DFT results

AlNi₂V (P4/mmm, tetragonal) | r²SCAN+rVV10 | density of states within about 0.4 eV of the Fermi level: 0.857 states/eV per atom
NiHf₅Sb₃ (P6₃/mcm, hexagonal), neutral nickel-site vacancy, 36-atom cell, from the pure elements | PET-OMat-S (machine-learned potential) | formation energy: 0.86 eV
Mn2Fe3Pt2Ni3 (P4mm) | PBEsol (remark: not the ground state) | density of states within about 0.2 eV of the Fermi level: 1.025 states/eV per atom | spin polarisation near the Fermi level: -2.79 % | shear modulus (Hill average): 107.6 GPa | Young's modulus (Hill average): 268.5 GPa | elastic constant C11: 348.2 GPa | elastic constant C12: 16.14 GPa
C40 tungsten disilicide | HSE06 | calculated widest gap near the Fermi level: 0.421 eV | calculated gap between filled and empty levels: 0.421 eV; vs experiment: WSi2 (hexagonal, P6222): band gap = 0.4 eV (film, thermal gap from intrinsic region above 800 K, metastable phase, sheet resistivity vs temperature)
Sn₂Au₃Sr (C2/m, monoclinic) | HSE06 | density of states within about 0.4 eV of the Fermi level: 0.267 states/eV per atom
PdRb₂O₂ (Immm, orthorhombic), (010) slab, 6.1 Å film | PBEsol | ionization energy: 1.06 eV
Sc₃Y₅As₇P (R3m, rhombohedral) | PET-OMAD-S (machine-learned potential) | formation energy: -1.52 eV/atom
YCa₈ (I4/mmm, tetragonal) | PBEsol | formation energy: 0.06 eV/atom
CrNi14Ga (P4/mmm), neutral Ga-on-Ni antisite (site 3 of 5), 32-atom cell, from the pure elements | PET-OMat-S (machine-learned potential) | formation energy: -1.05 eV
HfZrTi6Pd8In4Sb4 (C2) | PBEsol (remark: doubtful) | mean electron effective mass: 1.05 m_e
Rh4Co (C2/m), (001) surface, 16.8 Å film | SOGGA | density of states within about 0.2 eV of the Fermi level: 1.595 states/eV per atom | spin polarisation near the Fermi level: -8.34 % | largest spin moment on one atom: 1.743 μB
AgMo₆ (Fmmm, orthorhombic) | HSE06 | density of states within about 0.2 eV of the Fermi level: 0.471 states/eV per atom
LaPdGa (P-6m2), Al substituting for Ga, 1 in 12 | r2SCAN | density of states within about 0.4 eV of the Fermi level: 0.715 states/eV per atom
USn3 (Pm-3m) | r2SCAN (remark: not the ground state; doubtful) | spin polarisation near the Fermi level: 20.35 % | largest spin moment on one atom: 2.187 μB
InGa5Al2As8 (R3m), neutral As vacancy (site 5 of 8), 48-atom cell | r2SCAN | mean outward shift of the defect site's first shell of neighbours: -0.340 Å | largest shift of a host atom: 0.475 Å
A15 tungsten, (311) slab, 3.6 Å film | PBEsol | density of states within about 0.2 eV of the Fermi level: 1.178 states/eV per atom
SrO₃ (Aea2, orthorhombic), (100) slab, 17.6 Å film | HSE12 | electron affinity: 0.71 eV
Zn7S4Se3 (R3m), Te substituting for Se (site 1 of 3), 1 in 9 | HSE12s | calculated widest gap near the Fermi level: 2.397 eV | calculated gap between filled and empty levels: 2.397 eV
Zr₃GeO₈ (I4̄2m, tetragonal), zirconium-site rhenium (4-fold site), 16.7% Re | TASK (remark: doubtful: differences from other cells or methods may come from unequal k-meshes, smearings or other settings) | largest spin moment on one atom: 2.687 μB
Sr2SnO4 (P42/ncm) | HSE06 | calculated widest gap near the Fermi level: 4.640 eV | calculated gap between filled and empty levels: 4.640 eV; vs experiment: Sr2SnO4 (Cmce): optical gap = 4.6 eV (roughly, at an unstated temperature, by optical absorption)
Co2Pd3Ni4 (C2/m), (001) surface, 5.5 Å film | r2SCAN | surface energy: 2.01 J/m2
Au₃NiKC₆N₆ (P312, trigonal), neutral carbon-site vacancy, 34-atom cell | r²SCAN+rVV10 | net spin moment of the cell: 6 μB | largest spin moment on one atom: 1.744 μB
TeSe₅ (C2, monoclinic), neutral interstitial tellurium, 36-atom cell | PBEsol | largest shift of a host atom: 1.774 Å
KAsF6 (C2/m), (001) surface, 12.6 Å film | HSE12 | electron affinity: 2.77 eV
D019 PtCo₃, neutral cobalt-site vacancy, 24-atom cell, Pt-rich | PBEsol | formation energy: 1.85 eV
Pb2CdS3 (Imm2) | r2SCAN | lattice constant a: 4.186 Å | lattice constant b: 17.16 Å | lattice constant c: 4.266 Å | density: 6.753 g/cm³ | mean distance to the nearest neighbour: 2.665 Å | shortest distance between two atoms: 2.602 Å
MnZnTi2O6 (R3) | BLYP | calculated widest gap near the Fermi level: 1.203 eV | calculated gap between filled and empty levels: 1.203 eV
Zn₂Ag₂Ba (Fmmm, orthorhombic) | PBEsol | volume: 22.3 Å³/atom
Sn₃O₄ (tritin tetroxide) (P2₁/c, monoclinic), oxygen-site arsenic (site 1 of 2), 1 in 16 | SevenNet-0+D3(BJ) (machine-learned potential) | substitution energy: 4.30 eV
AlCo₂YC (Cmcm, orthorhombic), (100) slab, 3.8 Å film | LDA | work function: 4.01 eV
NiZrSi (I4/mmm, tetragonal), (001) slab, 12.9 Å film | vdW-DF-C09 | density of states within about 0.2 eV of the Fermi level: 0.626 states/eV per atom
Sr3CaZn4 (P4/mmm), W substituting for Ca, 1 in 4 | r²SCAN+SOC | density of states within about 0.4 eV of the Fermi level: 0.679 states/eV per atom